In the lab, ZnSnAs2 (I-42d) shows a band gap of 0.67 eV. At the PBE0 level, zinc tin arsenide (ZnSnAs2) [P-4m2, tetragonal] shows a calculated band gap of 1.04 eV.
As measured, HfN (Fm-3m) has a C44 of 150 GPa (295 K, neutron scattering), a Poisson's ratio of 0.25 (cubic) and a Debye temperature of 421 K (B1, calorimetric, computed per mole of metal atoms, not per mole of all atoms, low-temperature specific heat). According to DFT (PBE), rock salt hafnium nitride has an elastic tensor component C44 of 118.8 GPa, a Poisson's ratio (Voigt–Reuss–Hill average) of 0.256, a v_L (polycrystal) of 5.932 km s⁻¹, a transverse sound velocity v_t of the polycrystalline aggregate of 3.397 km s⁻¹ and an elastic-constant Debye temperature T_D of 494.7 K.
At the r2SCAN+D3(BJ) level, ordered Hf0.5Zr0.5TaSe4 [P2/m, monoclinic] (+3% (001) biaxial strain) shows a mean density of states in a window of roughly ±0.4 eV centred on E_F of 0.458 states/eV per atom, an E(ε) − E(0) of 19.63 meV per atom and a mean in-plane stress σ_∥ (positive = tensile) of 4.235 GPa.
At the DFT (PBEsol) level, Mn2Fe2N [Cmmm, orthorhombic] shows a longest Mn bond length in the first coordination shell of 1.941 angstrom.
When ZnLa (Pm-3m) is measured, the volume is 26.37 Å³/atom (diffraction). According to r2SCAN+SOC, CsCl-type ZnLa [Pm-3m] has a volume of 26.5 Å³/atom.
When TiPd (Pm-3m) is measured, the volume is 16.08 Å³/atom (diffraction). According to AM05, B2 TiPd [Pm-3m] has a volume of 15.3 Å³/atom.
At the DFT (PBEsol) level, ordered CdS0.75Se0.25 [Pm, monoclinic] shows a frequency of the lowest Γ-point optical mode (negative values denote imaginary frequencies) of 37.73 cm-1.
According to DFT (PBEsol), HfSnO4 [Pmmn, orthorhombic] (pressure: 8 GPa) has a length of lattice vector a of 3.504 angstrom, a unit-cell parameter b of 3.545 angstrom, a cell parameter along the c axis of 10.34 angstrom, a crystal density of 9.343 g/cm^3 and a ⟨d_NN⟩ of 2.032 angstrom.